DFT results

1. hexagonal FeGe (space group P6/mmm), no spin: DFT (PBEsol) mean atomic volume 13.6 Å³/atom; vs experimental value: FeGe (P213): volume = 12.89 Å³/atom (diffraction)
2. CoNi4Si10 (space group R-3m), at 3 GPa: SevenNet-l3i5 (machine-learned potential) mean atomic volume 13.0 Å³/atom
3. VSe2 (space group P-3m1, no. 164): PBE+D3(BJ) mean atomic volume 18.8 Å³/atom
4. Nb2W5 (space group C2/m), -1.5% biaxial strain in the (010) plane: DFT (PBE) mean atomic volume 16.4 Å³/atom
5. Hf4N3 (space group I4/mmm), +0.5% biaxial strain in the (001) plane: SevenNet-l3i5 (machine-learned potential) mean atomic volume 13.4 Å³/atom
6. AlB5As6 (space group Amm2, no. 38): PBE+D3(BJ) mean atomic volume 18.5 Å³/atom
7. ordered PbS0.875Se0.125 (space group P2/m, no. 10), biaxially strained by +1.5% in the (001) plane: DFT (PBEsol) mean atomic volume 26.4 Å³/atom
8. In3As2Sb (space group I-4m2): PET-OMAD-S (machine-learned potential) mean atomic volume 30.3 Å³/atom
9. W4SSe7 (space group P3m1), -2.4% biaxial strain in the (0001) plane: PBE+D3(BJ) mean atomic volume 18.8 Å³/atom
10. theta-Al2O3 (space group C2/m), +1% uniaxial strain along [010]: rigid-ion Morse (force field) mean atomic volume 9.0 Å³/atom; vs experimental value: unstrained Al2O3 (C2/m): volume = 9.37 Å³/atom (diffraction)
11. tetragonal ZrOS: SevenNet-l3i5 (machine-learned potential) mean atomic volume 14.1 Å³/atom; vs experimental value: ZrOS (P213): volume = 15.40 Å³/atom (diffraction)
12. SnVS2Se2 (space group P-6m2): PBE+D3(BJ) mean atomic volume 20.4 Å³/atom
13. Hf3BC2 (space group I4/mmm, no. 139), under 16 GPa: PET-MAD-S 1.6 (machine-learned potential) mean atomic volume 12.0 Å³/atom
14. ZrNbO4 (space group C2/m, no. 12): MACE-MPA-0 (machine-learned potential) mean atomic volume 13.9 Å³/atom
15. LiPbI3 (space group Pm-3m): DFT (PBE) mean atomic volume 51.1 Å³/atom
16. NiS (space group P42/m): DFT (PBE) mean atomic volume 14.7 Å³/atom; vs experimental value: NiS (R3m): volume = 14.02 Å³/atom (diffraction)
17. Mn3PtNi2Sb3 (space group P3m1, no. 156): DFT (PBEsol) mean atomic volume 17.4 Å³/atom
18. Pb2Zr2N3Cl3 (space group Pmm2, no. 25): DFT (PBE) mean atomic volume 21.1 Å³/atom
19. Heusler TiFe2Sn (space group Fm-3m), -1% biaxial strain in the (001) plane: DFT (PBE) mean atomic volume 13.6 Å³/atom; vs experimental value: unstrained TiFe2Sn (Fm-3m): volume = 13.96 Å³/atom (diffraction)
20. WVS4 (space group P-6m2): PBE+D3(BJ) mean atomic volume 16.9 Å³/atom
21. HfMo2N3 (space group C2/m, no. 12), C2/m atomic arrangement with 50% mixed pairs: DFT (PBEsol) mean atomic volume 10.4 Å³/atom
22. SnSiGe2 (space group R3m), -0.8% biaxial strain in the (0001) plane: DFT-LDA mean atomic volume 23.9 Å³/atom
23. Y2Zr2O7 (space group Fd-3m), -0.8% biaxial strain in the (001) plane: r2SCAN meta-GGA mean atomic volume 13.0 Å³/atom
24. Ti5CoSn3 (space group P6_3/mcm, no. 193): DFT (PBE) mean atomic volume 17.8 Å³/atom